Simulation summary

crystal; symmetry; method; remark; volume per atom [Å³/atom]; observed
Mg3Sc3Pd2Au; P-62m; r²SCAN; -; 19.5; -
LiLaSn2; Cmcm; r²SCAN; -; 25.3; -
ordered Rb0.5Na0.5Mg0.5Cd0.5Bi; Pmm2; LDA; -; 31.4; -
PdPtNi2Si2; P21/m; MACE-MPA-0 (machine-learned potential); -; 12.8; -
Mg13Mn; C2/m; r²SCAN; not the ground state; 22.1; -
ordered Cd0.5Hg0.5O; Pmmn; rev-vdW-DF2; -; 14.0; Cd0.5Hg0.5O (C2/m): volume = 15.04 Å³/atom (diffraction)
BaMgAgAl; R3m; PET-OMAD-S (machine-learned potential); -; 28.6; -
V4AuAlC2; P-6m2; PBEsol; -; 11.9; -